We ran r2SCAN+SOC on Sr2Au2Bi [Immm, No. 71] and found that its volume per atom is 28.5 Å³/atom.
When fcc Ar [Fm-3m, No. 225] is calculated with r2SCAN+rVV10, the volume per atom is 34.0 Å³/atom.
We ran r2SCAN+D3(BJ) on C6HI2N3O6 [C2, No. 5] (at p = 1.5 GPa) and found that its volume per atom is 13.9 Å³/atom.
We ran HSEsol on Hf3Mn2Ag [P4/mmm, No. 123] (at p = 10 GPa) and found that its volume per atom is 15.7 Å³/atom.
When Pt7Ni [Fm-3m, No. 225] (uniaxial strain ε = -3% along [111]) is calculated with r2SCAN (remark: doubtful), the volume per atom is 14.8 Å³/atom.
We ran HSE06 on Ba2CuPd3Zn4 [C222] (+2% uniaxial strain along [100]) and found that its volume per atom is 21.7 Å³/atom.
When TiRuRhB [F-43m, No. 216] is calculated with r2SCAN, the volume per atom is 12.1 Å³/atom.
We ran MACE-MPA-0+D3(BJ) (machine-learned potential) on RbKCdO2 [I4mm] (-1.5% biaxial strain in the (001) plane) and found that its volume per atom is 22.9 Å³/atom.
When Ti6CoPt [I4/mmm, No. 139] (biaxial ε_∥ = -2%, (001) plane) is calculated with HSE06, the volume per atom is 15.4 Å³/atom.
When Nb3Ru4In [R-3m, No. 166] is calculated with vdW-DF3-opt2, the volume per atom is 15.9 Å³/atom.
When Hf2Ni3CuAl2 [P3m1, No. 156] (at p = 9 GPa) is calculated with SevenNet-0 (machine-learned potential), the volume per atom is 14.0 Å³/atom.
When V3NbAl2N2 [P3m1, No. 156] is calculated with PET-OMat-S (machine-learned potential), the volume per atom is 12.5 Å³/atom.
Measurements on unstrained Mg4Ta2O9 (P-3c1) find a volume of 10.82 Å³/atom (diffraction). When corundum-type Mg4Ta2O9 [P-3c1, No. 165] (biaxial ε_∥ = +3%, (11-20) plane) is calculated with SevenNet-0 (machine-learned potential), the volume per atom is 11.5 Å³/atom.
When Cu2HgSnS2Se2 [Fmm2] is calculated with PBEsol, the volume per atom is 22.4 Å³/atom.
We ran PET-OMAD-S (machine-learned potential) on HgMgS2 [R3m, No. 160] and found that its volume per atom is 23.9 Å³/atom.
We ran PET-OMat-S (machine-learned potential) on GaCoF6 [R-3, No. 148] and found that its volume per atom is 12.5 Å³/atom.
We ran PBEsol on La3Pb7 [Cmmm, No. 65] and found that its volume per atom is 29.8 Å³/atom.
Experiment gives K2Ga2As3 (P21/c) a volume of 25.95 Å³/atom (diffraction). When K2Ga2As3 [P21/c, No. 14] is calculated with PET-OMAD-S (machine-learned potential), the volume per atom is 25.8 Å³/atom.
We ran r2SCAN on CrV3 [P4/nmm, No. 129] and found that its volume per atom is 12.7 Å³/atom.
When LaLuP2 [R-3m, No. 166] is calculated with PBEsol, the volume per atom is 23.4 Å³/atom.
When Zr6Ge2N [P-31m] (+1% biaxial strain in the (11-20) plane) is calculated with HSE06, the volume per atom is 20.5 Å³/atom.
We ran r2SCAN on Ta5Al [Cmmm] (+1.5% uniaxial strain along [010]) and found that its volume per atom is 17.8 Å³/atom.
When TiNb2 [P63/mmc, No. 194] is calculated with r2SCAN+rVV10, the volume per atom is 18.4 Å³/atom.
When Ta5C3P2 [R-3m, No. 166] is calculated with HSE06, the volume per atom is 12.8 Å³/atom.
We ran PBEsol on SrSc2S3O [Cmc21] (+1.5% biaxial strain in the (001) plane) and found that its volume per atom is 19.3 Å³/atom.
When PdCoO2 delafossite is calculated with N12, the volume per atom is 10.1 Å³/atom.
When KTlI2 [R-3m, No. 166] (at p = 6 GPa) is calculated with HSE06, the volume per atom is 35.1 Å³/atom.
When AgScS2 [P3m1, No. 156] is calculated with HSE06, the volume per atom is 21.0 Å³/atom.
We ran HSE06 on FeCoPtAu5 [Pmm2, No. 25] and found that its volume per atom is 16.4 Å³/atom.
When V7Mo [I4/mmm, No. 139] is calculated with PBEsol, the volume per atom is 13.2 Å³/atom.
Experiment gives Pd (Fm-3m) a volume of 14.75 Å³/atom (diffraction). We ran LAK on hcp Pd and found that its volume per atom is 16.4 Å³/atom.
We ran SevenNet-l3i5+D3(BJ) (machine-learned potential) on In2SbAs [P-4m2] (-0.5% uniaxial strain along [110]) and found that its volume per atom is 31.7 Å³/atom.